## CsMg2Cd2As3 (space group P4mm)
r2SCAN results
longitudinal speed of sound in a polycrystal: 3.391 km/s
transverse speed of sound in a polycrystal: 1.966 km/s
elastic Debye temperature: 215.2 K

## MgBeSnPbP4 (space group Aem2)
PBEsol results
remark: doubtful: the gap is so narrow that the bands may be inverted
hole mass (harmonic mean over directions): 0.208 m_e

## Sc5Ir4Ga (space group P4/mmm), on the lattice of Sc5Co4Ga
vdW-DF2 results
remark: doubtful
density of states within about 0.2 eV of the Fermi level: 0.295 states/eV per atom

## CsGeBi (space group P63mc)
PBEsol results
volume: 37.4 Å³/atom

## RhPt2AlGa (space group Cmmm), (100) in-plane biaxial strain of +1.2%
r2SCAN results
volume: 14.8 Å³/atom

## Ni2AgIn4 (space group R-3m)
SevenNet-0 (machine-learned potential) results
energy of formation: -0.09 eV/atom

## WMoRuNi (space group Pmm2), uniaxial [010] strain of +1.6%
r2SCAN results
density of states within about 0.2 eV of the Fermi level: 0.939 states/eV per atom
mean Fermi velocity: 3.588 10⁵ m/s
energy relative to the unstrained cell: 3.865 meV/atom
uniaxial stress, positive in tension: 5.663 GPa

## Sr2Cu3O5 (space group Cmmm), uniaxial [100] strain of +0.8%
r2SCAN results
volume: 13.2 Å³/atom

## VSn2PtSe8 (space group P3m1), +1.6% uniaxial deformation along [0001], cell otherwise fixed
PBEsol results
calculated band gap: 0.00 eV

## CoNiAl2 (space group Pmma), (010) in-plane biaxial strain of +1%
PBEsol results
volume: 11.6 Å³/atom

## TiNbPt3Al3 (space group Pmm2)
r2SCAN results
energy of formation: -0.71 eV/atom

## CClN (space group R3m)
HSE06+D3 results
calculated smallest direct gap: 7.686 eV
shear modulus (Hill average): 4.05 GPa
Young's modulus (Hill average): 10.38 GPa
elastic constant C11: 10.39 GPa
elastic constant C12: 4.01 GPa
elastic constant C13: 0.86 GPa

## TaNbCo4 (space group P63mc), spins ferromagnetic
BEEF-vdW results
net moment: 0.41 μB/atom

## alpha-GeSe (space group Pnma), -1.5% biaxial strain in the (001) plane
HSE06 results
calculated smallest direct gap: 1.386 eV
lab value: unstrained GeSe (Pnma): smallest direct gap = 1.15 eV (single crystal, room-temperature absorption)

## RhSbS (space group Pmn21), +1.5% uniaxial deformation along [100], cell otherwise fixed
HSE06 results
calculated band gap: 0.63 eV

## LiYI4 (space group P-1)
PET-OMat-S+D3(BJ) (machine-learned potential) results
shear modulus (Hill average): 8.90 GPa
Young's modulus (Hill average): 22.45 GPa
highest zone-centre vibration of the computed cell: 241.5 cm⁻¹
energy relative to the P2/m order: -4.978 meV/atom
Poisson's ratio (Hill average): 0.262